Simulation summary

- MgIn2Se4 in I-4: vdW-DF3-opt2 calculated band-gap energy 1.18 eV
- BaRh2Ge2 (barium rhodium germanide) in #139, on the lattice of BaAg2Ge2: HSE06 calculated band-gap energy 0.00 eV
- K4ZnSb2 (potassium zinc antimonide) in #166: rMGGAC calculated band-gap energy 1.85 eV
- Ta-Rh-Al compound TaRh4Al5 in #123: r2SCAN+rVV10 calculated band-gap energy 0.00 eV
- TbRu2B2 (terbium ruthenium boride) in #139, -1.5% uniaxial strain along [110]: PBEsol+SOC calculated band-gap energy 0.00 eV
- Hg3Te2Cl2 in #199: r2SCAN calculated band-gap energy 2.28 eV; vs expt.: band gap = 2.63 eV (295 K, absorption edge)
- BaMgAg2In in I-4m2: HISS calculated band-gap energy 0.00 eV
- B2NAs in #115, -1.6% uniaxial strain along [001]: r2SCAN+rVV10 (remark: doubtful: the gap is so narrow that the bands may be crossed or inverted) calculated band-gap energy 0.08 eV
- Mg2Zn2S3Se in #156, +1% uniaxial strain along [11-20]: HSE06 calculated band-gap energy 2.91 eV
- Li4ZrS4 in I-42m: HSE12s calculated band-gap energy 3.95 eV
- K2VBr3F in #71, on the lattice of K2VCl3F: LDA calculated band-gap energy 0.00 eV
- BaPt2As (barium platinum arsenide) in #122: PBEsol calculated band-gap energy 0.00 eV
- molybdenum dinitride in #194, +1.6% uniaxial strain along [1-100]: RS-DDH calculated band-gap energy 1.36 eV
- Al5As2Sb3 in #44: r2SCAN+rVV10 calculated band-gap energy 1.04 eV
- Zn-Ga-Al compound Zn4GaAl in #47: LDA calculated band-gap energy 0.00 eV
- Cu5Ge in R32, +0.8% biaxial strain in the (0001) plane: PBEsol calculated band-gap energy 0.00 eV
- CuZn2AlSe4 (copper zinc aluminum selenide) in #121: HSE06 calculated band-gap energy 2.25 eV
- η-manganese(II) nitride in #139, -1.5% biaxial strain in the (001) plane: PBEsol+DMFT calculated band-gap energy 0.00 eV
- HfSn3S3Se5 in P3m1: HISS calculated band-gap energy 1.26 eV
- Be3Zn2SeTe4 in #160: HISS+SOC calculated band-gap energy 2.15 eV
- Mn-Sn compound MnSn in #198, on the lattice of MnGe: PBEsol calculated band-gap energy 0.00 eV
- zinc-blende GaAs in F-43m: r2SCAN calculated band-gap energy 0.96 eV; vs expt.: band gap = 1.43 eV (sphalerite, at Γ)
- ScZnAlO4 (scandium zinc aluminum oxide) in #160, +1.2% uniaxial strain along [0001]: mBJ calculated band-gap energy 4.75 eV
- Ta-Pt compound TaPt in #63: HSE12s calculated band-gap energy 0.00 eV; vs expt.: TaPt (phase not stated): band gap = 0 eV (a metal, no gap)
- HfTiOS in P63mc: rev-vdW-DF2 calculated band-gap energy 0.00 eV
- RbTaSe2 (rubidium tantalum selenide) in #187: optB88-vdW calculated band-gap energy 0.50 eV
- LaScCu2O4 in P-3m1, on the lattice of YScCu2O4: HSE06 calculated band-gap energy 3.44 eV
- CdSnTe2 (cadmium tin telluride) in #166: PBEsol calculated band-gap energy 0.00 eV
- Hg2Cd3S4Se in #160, +2% biaxial strain in the (0001) plane: HISS calculated band-gap energy 1.16 eV
- MgCoMn3O8 (magnesium cobalt manganese oxide) in #186: r2SCAN0 (remark: not the ground state; doubtful: the k-points may have missed a band edge, or a crossing of bands) calculated band-gap energy 3.78 eV
- Zn3S2Te in #119: r2SCAN calculated band-gap energy 1.67 eV
- LaNiSi2 in R3m: HSE06 calculated band-gap energy 0.00 eV